Computed values

SnSi3C2Ge2 in Cmm2
functional: PET-OMat-S (machine-learned potential)
bulk modulus K: 93 GPa

ordered PbZr0.5Ti0.5O3 in #25
functional: MACE-MPA-0 (machine-learned potential)
bulk modulus K: 64 GPa
experimental value: PbZr0.5Ti0.5O3 (alloy): bulk modulus 76 GPa (ceramic, sample possibly porous)

wurtzite GaP in P63mc
functional: PET-OMat-S (machine-learned potential)
bulk modulus K: 77 GPa
experimental value: GaP (F-43m): bulk modulus 88.2 GPa (300 K, from measured elastic constants)

VHfO4 in #4
functional: PET-OMat-S (machine-learned potential)
bulk modulus K: 198 GPa

bcc Fe in Im-3m, started as bcc
functional: PBE
bulk modulus K: 190 GPa
experimental value: bulk modulus 169.8 GPa (bcc)

MoHfN2 in #164
functional: PBE
bulk modulus K: 288 GPa

GeSi11 in #8
functional: GFN1-xTB (tight binding)
bulk modulus K: 83 GPa

ordered Al0.5Ga0.5N in #156
functional: PBEsol
bulk modulus K: 195 GPa

MoMg2As2F in #187
functional: PET-MAD-S 1.6 (machine-learned potential)
bulk modulus K: 76 GPa

ScN (scandium(III) nitride) in #194
functional: r2SCAN+rVV10
bulk modulus K: 202 GPa
experimental value: ScN (Fm-3m): bulk modulus 221 GPa (powder, synchrotron XRD in a diamond anvil cell to 53.9 GPa)

MgGeN2 (magnesium germanium nitride) in #166
functional: PBE
bulk modulus K: 185 GPa

rock-salt HfC in Fm-3m
functional: PBE
bulk modulus K: 242 GPa
experimental value: bulk modulus 243 GPa (rock salt, single crystal, from measured single-crystal elastic constants)

Cd3SeTe2 in #44
functional: Stillinger-Weber (force field)
bulk modulus K: 46 GPa

L10 ZnPt
functional: PET-OMAD-S (machine-learned potential)
bulk modulus K: 187 GPa

Ni5Ga2Al3 in P4/mmm
functional: PET-OMat-S (machine-learned potential)
bulk modulus K: 154 GPa

CaB6 (calcium boride) in #221, at the lattice parameters of YB6
functional: MACE-MPA-0 (machine-learned potential)
bulk modulus K: 158 GPa
experimental value: unstrained CaB6 (Pm-3m): bulk modulus 170 GPa (powder, synchrotron XRD in a diamond anvil cell at room temperature)